Simulation summary

At the r2SCAN meta-GGA level, ZnMn$_3$N antiperovskite shows an average volume per atom of 12.3 Å³ per atom. In experiments on it, the volume is 11.88 Å³/atom (diffraction).
At the r2SCAN meta-GGA level, cubic Ce3PbB (Pm-3m) shows a D$_{calc}$ of 7.68 g/cm³, an E$_{hull}$ (compound itself excluded from the hull) of 136 meV/atom, a cohesive energy of 4.56 eV/atom and a D(E$_F$) of 1.23 per eV per atom.
According to r2SCAN meta-GGA, LaMnSn2 (P4/nmm) has a calculated bandgap of 0.00 eV.
According to r²SCAN+rVV10, ReO3-type AlF$_3$ has a bulk modulus B$_0$ of 139 GPa. When AlF3 (R-3c) is measured, the bulk modulus is 53.06 GPa (powder, 295 K, diamond-anvil X-ray diffraction).
According to r²SCAN+rVV10, SrOHF (Cm, monoclinic) has an average volume per atom of 12.3 Å³ per atom.
According to r2SCAN meta-GGA, InPdNa (P4/nmm, tetragonal) has a D$_{calc}$ of 5.82 g/cm³, a cohesive energy of 2.90 eV/atom and a D(E$_F$) of 0.271 per eV per atom.
At the GGA-PBE level, NiZnSb (F-43m) shows a total magnetic moment per atom of 0.00 μB/atom.
According to r2SCAN meta-GGA, W$_2$Sr$_3$O$_8$F$_2$ (P$\bar{1}$, triclinic) has an average volume per atom of 15.1 Å³ per atom.
At the r²SCAN+U level, Ag2NiF8 (P-1) shows a largest site-resolved magnetic moment of 1.70 Bohr magnetons, a saturation magnetisation μ_0M_s of 0.00 T and an energy by which FM order is favored over the best competing order of -4 meV per magnetic atom.
At the r²SCAN+rVV10 level, NiMgI$_2$ (P3m1, trigonal) shows a D$_{calc}$ of 5.31 g/cm³ and a cohesive energy of 2.89 eV/atom.
According to r²SCAN+rVV10, InBi$_2$S$_4$Cl (C2/m, monoclinic) has a total magnetic moment per atom of 0.00 μB/atom.
At the r2SCAN meta-GGA level, NaTlMnO4 (P-3m1) shows a total magnetic moment per atom of 0.14 μB/atom.
At the r2SCAN meta-GGA level, LuMoO$_5$H (P2$_1$/c, monoclinic) shows an electronic dielectric permittivity ε$_{el}$ (r2SCAN meta-GGA) of 3.86.
According to r2SCAN meta-GGA, InAl3As4 (I-42m) has an average volume per atom of 24.1 Å³ per atom.
At the r²SCAN+rVV10 level, Na3LaSb2 (Pmn21) shows an E$_{form}$ of -0.83 eV/atom.
According to GGA-PBEsol, MoSrRa$_2$O$_6$ (C2/m, monoclinic) has an E$_{form}$ of -2.65 eV/atom.
At the GGA-PBE level, Zr3Pd2Si3 (Cmcm) shows an E$_{form}$ of -0.96 eV/atom.
According to r2SCAN meta-GGA, ZnNiFe$_6$C (I$\bar{4}$m2, tetragonal) has a total magnetic moment per atom of 1.81 μB/atom.
According to HSE06 hybrid DFT, Ba2DyBiO6 (Fm-3m) (remark: 4f levels left out) has a calculated smallest valence-to-conduction band separation at the same k-point of 3.97 eV.
At the LDA against the same mixture level, Hg$_6$B$_8$O$_{15}$ (P2/c, monoclinic) (compare: mixture) shows a formation energy with respect to competing phases (LDA) of 63 meV/atom.
At the GGA-PBE level, OsW (Pm$\bar{3}$m, cubic) shows a total magnetic moment per atom of 0.00 μB/atom.
At the r2SCAN meta-GGA level, BaHf2VN5 (Immm) shows an E$_{form}$ of -1.39 eV/atom.
According to HSE06 hybrid DFT, Na3As-type K3As (P63/mmc) has a calculated bandgap of 0.67 eV.
At the r²SCAN, from the optical spectrum level, ZrNiP (P63/mmc) (wavelength: 633, thickness: 10) shows an intraband plasma energy ħω_p of 4.20 eV.
At the r²SCAN+rVV10 with independent particles and HSE06's gap level, VAgTl$_2$S$_4$ (Fddd, orthorhombic) (gap: HSE06, wavelength: 589, thickness: 500) shows a high-frequency dielectric constant ε$_∞$ in the independent-particle approximation of 7.45.
At the r2SCAN meta-GGA level, Li2MnO2 (Fdd2) shows an E$_{form}$ of -1.92 eV/atom.
At the r2SCAN meta-GGA level, Lu$_5$LiS$_8$ (P$\bar{1}$, triclinic) shows a total magnetic moment per atom of 0.00 μB/atom.
According to r2SCAN meta-GGA, PbF$_4$ (I4/mmm, tetragonal) has a total magnetic moment per atom of 0.00 μB/atom.
According to r2SCAN meta-GGA, NiCo$_3$ (Fm$\bar{3}$m, cubic) has a largest site-resolved magnetic moment of 2.10 Bohr magnetons, a saturation magnetisation μ_0M_s of 1.71 T, a magnitude of the spin polarisation P at the Fermi energy of 66 % and an energy by which FM order is favored over the best competing order of 161 meV per magnetic atom.
According to HSE06 hybrid DFT, Mo$_2$Pa$_2$O$_{11}$ (Cmm2, orthorhombic) has a calculated bandgap of 3.50 eV.
At the r²SCAN with independent particles and HSE06's gap, where absorption reaches 1 per μm level, ThFe4P12 (Im-3) (gap: HSE06, wavelength: 589, thickness: 500) (remark: by direct transitions alone, 1.00 eV above the indirect gap) shows a photon energy at α = 1 × 10⁴ cm⁻¹ of 2.08 eV.
At the GGA-PBE level, Cu$_5$Gd (P6/mmm, hexagonal) shows a calculated bandgap of 0.00 eV.